DFT results

Q: What does DFT-r2SCAN give for AgAuCdGeTe4 in I-4 (remark: without LO-TO splitting)?
A: The highest zone-center phonon frequency is 206 cm-1.

Q: What does DFT-PBEsol give for Ti₄ZrCu in P4/mmm, No. 123?
A: The resistivity times mean free path, ρλ (in the basal plane) is 11.68 10⁻¹⁶ Ω m², the resistivity times mean free path, ρλ (along c) is 17.22 10⁻¹⁶ Ω m², the Poisson's ratio (Hill average) is 0.331, the longitudinal speed of sound in a polycrystal is 5.571 km/s, the transverse speed of sound in a polycrystal is 2.798 km/s and the elastic Debye temperature is 365.7 K.

Task: estimate the SevenNet-0 (machine-learned potential) result for Sc₂O₂Se in P-3m1, No. 164.
Answer: volume 14.6 Å³/atom

Q: What does DFT-r2SCAN give for NaBa4B3N6 in Im-3m?
A: The lattice constant a is 7.909 Å, the density is 4.623 g/cm³ and the mean distance to the nearest neighbour is 1.872 Å.
In the lab, it shows a = 7.917 Å (X-ray diffraction) and a density of 4.61 g/cm³ (cubic, calculated from X-ray cell).

Task: estimate the GFN1-xTB (tight binding) result for 4H-silicon carbide (-1.5% isotropic strain within the (10-10) plane).
Answer: volume 11.0 Å³/atom
In the lab, unstrained SiC (R3m) shows a volume of 10.33 Å³/atom (diffraction).

Q: What does DFT-HSE06 give for SrTiF6 in R-3m?
A: The calculated smallest direct gap is 6.761 eV.

Task: estimate the DFT-HSE06 result for TaTi₂N₃ in Amm2, No. 38.
Answer: formation energy -1.38 eV/atom

Task: estimate the TASK result for KNa₂ZnH₅ in Immm, No. 71 (-1.5% isotropic strain within the (001) plane).
Answer: calculated smallest direct gap 3.595 eV